First-principles data

Task: estimate the vdW-DF3-opt1 result for rhombohedral Nb3Ta2Mo2 (R-3m).
Answer: density of states N(E) averaged over approximately EF ± 0.2 eV 0.945 states/eV per atom

Q: What does DFT (PBEsol) give for tetragonal Rb2CaMgSb2 (P-4m2)?
A: The lowest zone-center optical phonon frequency (negative if imaginary) is 58.02 1/cm.

Q: What does r²SCAN+rVV10 give for trigonal GeP4S7 (P-3m1)?
A: The directionally averaged hole effective mass (harmonic mean) is 0.434 m0.

Task: estimate the HSE06 hybrid DFT result for orthorhombic Ga2AlN2P (Imm2).
Answer: computed Eg (direct) 1.270 eV

Q: What does rev-vdW-DF2 give for rhombohedral Sr3Bi2Se6 (R-3m) (uniaxial [1-100] strain of -2.4%)?
A: The computed VBM–CBM gap is 0.66 eV.

Task: estimate the MGGAC result for monoclinic Mo2VSe6 (C2/m).
Answer: net magnetization 0.09 μ_B/atom

Task: estimate the DFT (PBEsol) result for hexagonal RbGeBi (P63mc).
Answer: lowest zone-center optical phonon frequency (negative if imaginary) 24.25 1/cm

In the lab, WSi2 (tetragonal, I4/mmm) shows a formation enthalpy of -92.9 kJ/mol.
Q: What does LAK give for orthorhombic WSi2 (Pnma) (remark: doubtful: it includes the strain energy of another functional's geometry)?
A: The ΔEf is -0.22 eV/atom.

Task: estimate the r2SCAN meta-GGA result for rhombohedral YCuO3 (R-3c).
Answer: lattice constant a 5.417 Å, cell length c 12.53 Å, density 6.274 g/cm³, average nearest-neighbour interatomic distance 1.998 Å, min. O–1NN distance 1.937 Å and d_max from O to its first coordination shell 1.937 Å

Q: What does r2SCAN meta-GGA give for rhombohedral W2Mn3Co (R-3m)?
A: The density of states N(E) averaged over approximately EF ± 0.2 eV is 0.977 states/eV per atom.

As measured, C7H7ClO4 (P-1) has a = 3.729, b = 8.243, c = 13.056 Å (single crystal, 120 K, single-crystal diffraction, on the paper's own axes).
Task: estimate the r²SCAN+D3(BJ) result for C7H7ClO4 (P-1) (at 2 GPa) (remark: doubtful: two programs disagree under rVV10).
Answer: cell length c 12.66 Å and ΔV/V0 -10.12 %

Task: estimate the SevenNet-0 (machine-learned potential) result for Ba2C2Br (C2/c) (remark: doubtful: it relaxed to a cell whose proportions differ from the given one's by over 8%).
Answer: ΔEf -0.94 eV/atom

Task: estimate the evGW0@r²SCAN result for orthorhombic C2H2N2O (Pnma).
Answer: computed VBM–CBM gap 7.98 eV

Q: What does DFT (PBEsol) give for cubic Ba2NbMoO6 (Fm-3m) (at a pressure of 10 GPa) (remark: not the ground state; doubtful: the k-mesh, or the interpolation on it, may be too coarse)?
A: The density of states N(E) averaged over approximately EF ± 0.2 eV is 0.340 states/eV per atom.

Q: What does MACE-MPA-0 (machine-learned potential) give for tetragonal Nb2VMo (P4/mmm)?
A: The bulk modulus B0 is 188 GPa.

Q: What does DFT (PBEsol) give for GdAgOS (P4/nmm)?
A: The computed VBM–CBM gap is 1.09 eV.

Task: estimate the HSE06 hybrid DFT result for rhombohedral Hf2Zr2NbN5 (R-3m) (remark: doubtful).
Answer: density of states N(E) averaged over approximately EF ± 0.2 eV 0.272 states/eV per atom

Q: What does SevenNet-l3i5 (machine-learned potential) give for monoclinic ordered LaTa0.5Nb0.5O4 (C2) (-0.8% equibiaxial strain in (100))?
A: The elastic strain energy is 0.878 meV per atom and the mean in-plane stress (negative in compression) is -1.270 GPa.

When Bi0.5Na0.5TiO3 (rhombohedral perovskite, R3c) is measured, the band gap is 3.3 eV.
Q: What does DFT (PBEsol) give for NaBiTi2O6 (R3)?
A: The computed Eg (direct) is 2.810 eV.

Q: What does MACE-MPA-0 (machine-learned potential) give for cubic BaAlO3 (Pm-3m)?
A: The polycrystalline P-wave velocity is 6.326 km/s, the isotropic aggregate VS is 3.317 km/s and the Debye temperature (elastic) is 476.8 K.

Q: What does r2SCAN meta-GGA give for trigonal ZnSnCl6 (P3)?
A: The directionally averaged hole effective mass (harmonic mean) is 1.939 m0 and the energy relative to the R-3 ordering is 12.39 meV per atom.

Task: estimate the MVS result for orthorhombic Au3NbTe4 (Ima2).
Answer: computed VBM–CBM gap 0.00 eV

Task: estimate the GW (G₀W₀@r²SCAN) result for C6H4INO (P21).
Answer: computed VBM–CBM gap 2.12 eV

Task: estimate the HSE06 hybrid DFT result for tetragonal Ag3TlGa2S6 (I-4) (fixed Ag3TlGa2Se6 cell).
Answer: computed Eg (direct) 1.182 eV